DFT results

Q: What does GGA-PBEsol give for Ba2ZrTiO6 [P4/mmm] (+1% uniaxial strain along [001], other dimensions held)?
A: The energy relative to the unstrained cell is 1.169 meV/atom and the uniaxial stress, positive in tension is 3.038 GPa.

Task: estimate the GGA-PBE result for Sc2CuSiN4 [P-6m2].
Answer: formation energy -0.7 eV per atom

In experiments on unstrained Li2S (Fm-3m), the highest zone-centre phonon is 373 cm⁻¹ (powder, Raman spectroscopy).
Q: What does GGA-PBE give for Li2S [Fm-3m] (on the lattice of Li2Se) (remark: without LO-TO splitting)?
A: The highest zone-center phonon is 301 cm⁻¹.

Task: estimate the GGA-PBEsol result for a sheet of Hf2TiS6 (+0.5% biaxial strain in its plane).
Answer: energy relative to the unstrained cell 0.373 meV/atom and mean in-plane stress, positive in tension 0.486 N/m

Task: estimate the PBE+U result for Ba2SrCr2O6 [I4/mmm].
Answer: volume 15 Å³ per atom

Q: What does GGA-PBE give for Li2TaNbO6 [C2] (+1.5% biaxial strain in the (001) plane, other dimensions held)?
A: The hole mass (harmonic mean over directions) is 1.748 m_e, the energy relative to the unstrained cell is 3.964 meV/atom and the mean in-plane stress, positive in tension is 3.723 GPa.

Q: What does GGA-PBE give for RuNiAl3 [I4mm] (+2% biaxial strain in the (110) plane, other dimensions held)?
A: The density of states within about 0.2 eV of the Fermi level is 0.319 states/eV per atom, the energy relative to the unstrained cell is 11.52 meV/atom and the mean in-plane stress, positive in tension is 6.659 GPa.

Q: What does Tersoff (force field) give for GeSi9 [Cm] (+1% uniaxial strain along [010])?
A: The volume is 20 Å³ per atom.

Q: What does GGA-PBE give for ZrMoP [P-62m] (-1.6% biaxial strain in the (0001) plane)?
A: The density of states at the Fermi level is 0.483 states/eV per atom.

Q: What does GGA-PBEsol give for HfAg3C [Pm-3m]?
A: The lowest optical phonon at the zone centre (negative if imaginary) is 18.45 cm⁻¹.

As measured, Cr3GaN (Pm-3m) has a = 3.868 Å (cubic).
Task: estimate the GGA-PBEsol result for antiperovskite Cr3GaN.
Answer: density 7.386 g/cm³, mean distance to the nearest neighbour 2.045 Å, lattice constant a 3.777 Å and mean distance from the Cr site to its 2 nearest neighbours 1.889 Å

Task: estimate the PBE+U result for TlSbVO4 [P4_322].
Answer: lattice constant a 6.868 Å and lattice constant c 9.706 Å

Task: estimate the GGA-PBE result for AlB2N2P [P3m1] (remark: without LO-TO splitting).
Answer: highest zone-center phonon 958 cm⁻¹

When LaLuO3 (Pnma) is measured, the optical gap is 5.6 eV (at an unstated temperature, on a single crystal).
Q: What does GGA-PBE give for LaLuO3 [Pnma]?
A: The calculated smallest direct gap is 4.531 eV.

Q: What does TPSS give for rhombohedral BiFeO3 (+0.75% biaxial strain in the (0001) plane)?
A: The electron effective mass is 5.32 electron masses.

Q: What does PW91 give for Si3CGe2 [Imm2] (+2% uniaxial strain along [010], other dimensions held)?
A: The density of states within about 0.2 eV of the Fermi level is 0.087 states/eV per atom.

Task: estimate the GGA-PBEsol result for a 2D sheet of MnCl2 (on the lattice of CoCl2).
Answer: mean distance to the nearest neighbour 2.465 Å, height between the outermost atoms 2.978 Å and mean distance from the Mn site to its 6 nearest neighbours 2.465 Å

Task: estimate the PET-OMAD-S+D3(BJ) (machine-learned potential) result for PbSiP2 [P3m1].
Answer: volume 24 Å³ per atom

Task: estimate the MACE-MPA-0 (machine-learned potential) result for Ti2PtPdSi4 [Pm] (-1.2% biaxial strain in the (100) plane) (remark: doubtful: it relaxed to a cell whose proportions differ from the given one's by over 8%).
Answer: energy relative to the unstrained cell 1.268 meV/atom and mean in-plane stress, positive in tension -1.085 GPa

Q: What does GGA-PBE give for MnFe3 [P4/mmm]?
A: The volume is 11 Å³ per atom.

Task: estimate the SCAN result for Ti2Nb [P-3m1].
Answer: density of states within about 0.2 eV of the Fermi level 1.221 states/eV per atom

Task: estimate the LDA result for ordered In0.75Ga0.25S [I-42m].
Answer: volume 22 Å³ per atom

Task: estimate the rigid-ion Morse (force field) result for SrCaTi2O6 [I-42m] (-0.5% uniaxial strain along [110]).
Answer: energy relative to the unstrained cell 0.169 meV/atom and uniaxial stress, positive in tension -0.948 GPa

Q: What does MACE-MPA-0 (machine-learned potential) give for Li2SrTaNbO7 [I4mm]?
A: The energy relative to the P4/mmm order is -0.502 meV/atom.

Q: What does GGA-PBE give for InNO4 [P3221] (-1% uniaxial strain along [11-20])?
A: The lattice constant a is 4.432 Å, the lattice constant c is 11.06 Å, the density is 5.139 g/cm³, the mean distance to the nearest neighbour is 1.520 Å, the shortest distance from N to its first shell of neighbours is 1.376 Å and the longest distance from N to its first shell of neighbours is 1.397 Å.

Q: What does GGA-PBE give for SrCa3Hg2Sn2 [P-4m2] (+3% uniaxial strain along [001], other dimensions held)?
A: The uniaxial stress, positive in tension is 1.940 GPa.

Q: What does MEAM (force field) give for h-TiAl2 (+0.75% uniaxial strain along [001])?
A: The lowest optical phonon at the zone centre (negative if imaginary) is 184.7 cm⁻¹.

Task: estimate the GGA-PBEsol result for a sheet of ScSbS3.
Answer: calculated smallest direct gap 1.828 eV

Q: What does GGA-PBEsol give for Hf3Cr2N5 [R-3m]?
A: The density of states within about 0.2 eV of the Fermi level is 0.262 states/eV per atom, the spin polarisation near the Fermi level is -31.68 % and the largest spin moment on one atom is 1.946 μB.

Q: What does MACE-MPA-0 (machine-learned potential) give for W3MoO12 [Pmm2] (-2.4% biaxial strain in the (001) plane)?
A: The energy relative to the unstrained cell is 21.44 meV/atom and the mean in-plane stress, positive in tension is -9.683 GPa.

Q: What does MS2 give for SnSiGe2O8 [P-1] (+0.5% biaxial strain in the (001) plane)?
A: The volume is 10 Å³ per atom.

Task: estimate the PET-OMAD-S+D3(BJ) (machine-learned potential) result for W3MoS2Se6 [P3m1].
Answer: volume 18 Å³ per atom